According to PET-OMAD-S (machine-learned potential), Cd1 Pb4 S1 Te4 (R-3m) (+1.6% (0001) biaxial strain) has a volume of 30.8 Å³/atom.
According to DFT-r2SCAN, Ir1 Mo1 Ti1 V1 (F-43m) has a volume of 14.4 Å³/atom.
At the r²SCAN+rVV10 level, Co1 P2 Ru1 Y1 (F222) shows a volume of 14.4 Å³/atom.
At the HSE06+D3(BJ) level, In2Ga2Se3Te (Cm) shows a volume of 27.1 Å³/atom.
According to PET-OMat-S (machine-learned potential), As1 Cu3 Te4 (I-42m) (+1% [100] uniaxial strain) has a volume of 27.2 Å³/atom.
At the MS-PBEl level, O4 Rh1 Sb1 (Cmmm) shows a volume of 11.4 Å³/atom.
At the DFT-PBEsol level, Ag1 Cd1 Cu1 Se4 Sn1 (I-4) shows a volume of 25.5 Å³/atom.
According to B3LYP, rutile lead(IV) oxide (+1.5% [100] uniaxial strain) has a volume of 14.5 Å³/atom. Experimentally, unstrained PbO2 (P42/mnm) has a volume of 13.88 Å³/atom (diffraction).